DFT results

Compound, Space group, expt., Method, Volume per atom [A^3/atom]
K2TlAs5S9, P1, -, r²SCAN+rVV10, 26.7
Ni3Be2Si4, Pnnm, -, r2SCAN, 12.2
K2PbCl6 (potassium hexachloroplumbate), P312, -, r²SCAN+rVV10, 32.8
Sr2Cl, P-3m1, -, r2SCAN, 38.0
Pb3TeO4I2, Amm2, -, r2SCAN, 22.8
CsHg2Cl5, I4/mcm, -, r²SCAN+rVV10, 32.1
BiSbO2I2, Pmma, -, r²SCAN+D4, 24.2
ZnSb2, I4122, -, r²SCAN+rVV10, 27.3
Ag2GaBSe4, I-4, -, r²SCAN+rVV10, 21.6
Na2InNbS4, I-42m, -, r²SCAN+rVV10, 23.7
Ba2SrIn2O6, I4/mmm, -, r²SCAN+rVV10, 16.4
SnIBr, Pnma, -, r²SCAN+rVV10, 33.5
epsilon-InSe, P-6m2, -, r²SCAN+rVV10, 29.4
Na2AgAs, Cmcm, Na2AgAs (C2221): volume 22.60 Å³/atom (diffraction), r2SCAN, 22.7
GeCl2 (germanium dichloride), Pnma, -, rev-vdW-DF2, 24.9
Y2Ni2I, Cmcm, -, r²SCAN+rVV10, 22.8
KNO2 (potassium nitrite), Imm2, KNO2 (Cm): volume 18.41 Å³/atom (diffraction), r2SCAN, 19.0
NaLa3SnSe3, Pm-3m, -, r²SCAN+rVV10, 30.2
Ba5Mg44P10, Cmmm, -, r2SCAN, 23.2
SrGa7P, I4mm, -, PBEsol, 19.4
PbLa2Se4, I-42d, -, HSE06, 27.1
CaMgC3P, R-3m, -, r²SCAN+rVV10, 14.9
BaMn2P2, I4/mmm, volume 21.29 Å³/atom (diffraction), r²SCAN+rVV10, 20.9
Li2FeCrO4, R-3m, -, r²SCAN+U, 8.9
Li2BaCu2Si2, R-3m, -, r2SCAN, 18.9
ZrCuSiP, P4/nmm, -, r²SCAN+rVV10, 15.1
(BrCl)2(BrF3), Cm, -, r²SCAN+rVV10, 23.4
Zr2SeS2, C2/m, -, r2SCAN, 21.3
NaCaBi, P63/mmc, -, r2SCAN, 29.9
Rb3Mg3H2F7, Pmmm, -, r²SCAN+rVV10, 13.3
LaAcO2F2, P-4m2, -, r2SCAN, 16.7
hexagonal YPO4, P6222, YPO4 (I41/amd): volume 11.94 Å³/atom (diffraction), r2SCAN, 14.2